formula  space group  method  remark  result  experimental value
Y6N5F  C2/m  r²SCAN  metallic, and in good metals electrons carry most of the heat  K/G 1.39; speed of sound (longitudinal) 7.06 km/s; transverse elastic wave velocity vt 4.28 km/s; average sound velocity 4.73 km/s; TD 575 K; κph,min 1.4 W/m-K  -
C19H13N  C2/c  HSE  -  computed bandgap 2.59 eV  -
Rb3KO2  C2/m  r2SCAN+rVV10 shifted to the HSE06 gap  -  refractive index at 589 nm at 38° to the c axis 1.83; refractive index at 589 nm in a direction 48° from the a axis 1.84; real part of the refractive index for E ∥ b at 589 nm 1.84  -
Ta-Mn-Ir-Zn compound TaMnIrZn  I-4m2  r²SCAN  -  average Bader volume of Ta 13.9 Å³; average Bader volume of Mn 11.9 Å³; average Bader volume of Ir 21.6 Å³; average Bader volume of Zn 12.0 Å³  -
calcium manganese niobium nitride (Ca4MnNb3N8)  R-3m  r²SCAN  -  volume 12.1 Å^3/atom  -
calcium palladium gold antimonide (Ca2Pd3AuSb4)  P-4m2  r²SCAN  -  volume 23.1 Å^3/atom  -
calcium silver oxide (Ca5AgO6)  C2/m  r²SCAN  -  stiffness coefficient c44 59.0 GPa; stiffness coefficient c55 66.2 GPa; stiffness coefficient c66 58.9 GPa; stiffness coefficient c15 10.7 GPa; stiffness coefficient c25 5.4 GPa; stiffness coefficient c35 15.5 GPa  -
scheelite-type LiScF4  -  r²SCAN  -  Sc quadrupolar coupling magnitude 0.384 MHz; highest Sc NQR frequency 0.082 MHz; principal EFG component Vzz at the F site -4.34 ×10²¹ V/m²; electric field gradient asymmetry η at the fluorine nucleus 0.90  -
cesium barium neptunium sulfide (Cs2BaNp2S7)  I4/mmm  r2SCAN+rVV10 shifted to the HSE06 gap  -  n(E ⊥ c) at 589 nm 2.35; refractive index along the c axis at 589 nm 2.98  -
CrBON  Pmc21  r²SCAN  -  B quadrupolar coupling magnitude 1.56 MHz; highest B NQR frequency 0.786 MHz; principal EFG component Vzz at the O site -8.54 ×10²¹ V/m²; electric field gradient asymmetry η at the oxygen nucleus 0.69; O quadrupolar coupling magnitude 5.29 MHz; highest O NQR frequency 1.47 MHz  -
strontium cadmium phosphide (Sr2CdP2)  Cmc21  HSE  -  computed bandgap 1.66 eV  -
tantalum fluoride (TaF5)  P21/c  r2SCAN+rVV10  -  formation energy from the elements -3.41 eV/atom  TaF5 (C2/m): formation enthalpy -1903 kJ/mol (at 298 K)